Compound & Symmetry & Case & Method & Remark & Result & experiment \\
\hline
thiospinel Sc$_{2}$MnS$_{4}$ & - & - & PW91 & - & magnetic moment per atom 0.7 μB per atom & - \\
GeS & Cmcm & - & HSE06@PBE & - & computed E$_{g}$ (direct) 1.458 eV & GeS (Pnma): smallest direct gap = 1.6 eV (single crystal, room-temperature absorption) \\
cubic Rb$_{2}$Se & - & +2.4% biaxial strain in the (110) plane, other dimensions held & r2SCAN+D3(BJ)-ATM & - & elastic strain energy 5.336 meV atom⁻¹; mean in-plane stress σ$_{∥}$ (positive = tensile) 0.792 GPa & - \\
In$_{2}$GaAlN$_{4}$ & Pm & +1% uniaxial strain along [010] & PBEsol & - & m$_{e}$* 0.10 m₀ & - \\
LiAg$_{2}$Al & Fm$\bar{3}$m & on the lattice of LiAg2In & PET-MAD-S 1.6 (machine-learned potential) & - & bulk modulus B 34 GPa & - \\
Ga$_{2}$AlSb$_{3}$ & Imm2 & - & PET-OMat-S (machine-learned potential) & - & lowest Γ-point phonon frequency excluding acoustic modes (imaginary reported as negative) 59.48 cm^-1 & - \\
ordered Ge$_{0.9}$Si$_{0.1}$ & I$\bar{4}$m2 & - & LDA & - & a 3.967 Å; unit-cell parameter c 27.88 Å; D$_{calc}$ 5.160 g/cm³; average nearest-neighbor distance ⟨d$_{NN}$⟩ 2.421 Å; shortest Si–neighbor distance in the first coordination shell 2.398 Å; maximum first-shell bond length around silicon 2.398 Å & - \\
B$_{2}$AlP$_{2}$Sb & P3m1 & - & PBE & without LO-TO splitting & highest optical phonon frequency at Γ 738 cm^-1 & - \\
Ga2Se2Te & R3m & - & LDA & - & D(E) averaged from about 0.2 eV below to about 0.2 eV above E$_{F}$ 0.295 states/eV per atom & - \\
ScTaO$_{4}$ & Cmc2$_{1}$ & - & SevenNet-l3i5 (machine-learned potential) & - & cell volume per atom 13 Å^3/atom & - \\
Hf2PtNiGe2 & P-4m2 & +2% biaxial strain in the (001) plane, other dimensions held & GW (G₀W₀@PBE) & - & computed E$_{g}$ (direct) 1.065 eV & - \\
Ti$_{2}$O$_{3}$ & R$\bar{3}$m & - & PBE & - & cell volume per atom 24 Å^3/atom & Ti2O3 (R-3c): volume = 10.53 Å³/atom (diffraction) \\
Sc$_{2}$In & P6$_{3}$/mmc & - & r2SCAN & - & cell volume per atom 23 Å^3/atom & - \\
HfW2MoS8 & P-6m2 & - & PBE+D3(BJ) & - & D(E) averaged from about 0.4 eV below to about 0.4 eV above E$_{F}$ 0.103 states/eV per atom & - \\
PtZrSnSe$_{6}$ & - & 2D form, on the lattice of HfZrSnSe6 & HSEsol & - & electron affinity χ 5.0 eV & - \\
YHfFe$_{4}$ & F$\bar{4}$3m & spins alternating (001) planes & PBEsol & - & cell volume per atom 14 Å^3/atom & - \\
CdGe$_{2}$SiTe$_{5}$ & P3m1 & -1.6% biaxial strain in the (0001) plane & rev-vdW-DF2 & - & a 4.068 Å; unit-cell parameter c 16.93 Å; D$_{calc}$ 6.322 g/cm³; average nearest-neighbor distance ⟨d$_{NN}$⟩ 2.871 Å; shortest Si–neighbor distance in the first coordination shell 2.760 Å; maximum first-shell bond length around silicon 2.998 Å & - \\
ordered In$_{0.5}$Al$_{1.5}$O$_{3}$ & R$\bar{3}$ & - & PBEsol & - & lowest Γ-point phonon frequency excluding acoustic modes (imaginary reported as negative) 127.3 cm^-1; mean high-frequency relative permittivity 3.526; n$_{∞}$ (orientational average) 1.878; optical anisotropy Δn (n$_{e}$ − n$_{o}$) -0.111 & - \\
ZrVN$_{2}$ & P4/mmm & - & r2SCAN & - & D(E) averaged from about 0.2 eV below to about 0.2 eV above E$_{F}$ 0.422 states/eV per atom; average Fermi velocity 3.941 10⁵ m/s; spin polarisation in the vicinity of the Fermi level 54.17 %; maximum site-projected spin moment 1.908 Bohr magnetons & - \\
B$_{6}$N$_{5}$P & Cm & - & r2SCAN & - & computed E$_{g}$ (direct) 2.368 eV & - \\
SrI$_{2}$ & Pnma & +1.5% uniaxial strain along [100] & HSE06@PBE & - & computed band gap 4.7 eV & - \\
FeSb2O4 & P42/mbc & - & PBE+U & - & cell volume per atom 17 Å^3/atom & volume = 15.58 Å³/atom (diffraction) \\
K$_{5}$CuSb$_{2}$ & R$\bar{3}$m & - & PET-OMat-S (machine-learned potential) & - & cell volume per atom 37 Å^3/atom & - \\
PdNi3Al4 & P4/mmm & - & SevenNet-0 (machine-learned potential) & - & enthalpy of formation -0.7 eV atom⁻¹ & - \\
Na$_{3}$LiZn$_{2}$S$_{4}$ & Imm2 & +2.4% uniaxial strain along [100] & PBEsol & - & cell volume per atom 20 Å^3/atom & - \\
NbW$_{2}$Al$_{6}$ & C222 & - & rSCAN & - & D(E) averaged from about 0.2 eV below to about 0.2 eV above E$_{F}$ 0.719 states/eV per atom & - \\
HfVN$_{2}$ & P$\bar{6}$m2 & - & PET-OMat-S (machine-learned potential) & - & bulk modulus B 271 GPa & - \\
Rb$_{6}$MnO$_{4}$ & P6$_{3}$mc & - & r2SCAN & not the ground state & magnetic moment per atom 0.5 μB per atom & - \\
IrCu$_{3}$ & C2/m & - & r2SCAN & - & D(E) averaged from about 0.2 eV below to about 0.2 eV above E$_{F}$ 0.640 states/eV per atom; average Fermi velocity 3.953 10⁵ m/s & - \\
BeF$_{2}$ & P6$_{2}$22 & - & PBEsol & - & computed band gap 8.1 eV & - \\
NiAl & C2/m & - & r2SCAN & - & shortest Ni–neighbor distance in the first coordination shell 2.429 Å; maximum first-shell bond length around nickel 2.739 Å & - \\
Na$_{2}$O & Pn$\bar{3}$m & - & LDA+U & - & C$_{11}$ 30.35 GPa; C$_{12}$ 36.77 GPa; C$_{44}$ 14.68 GPa & - \\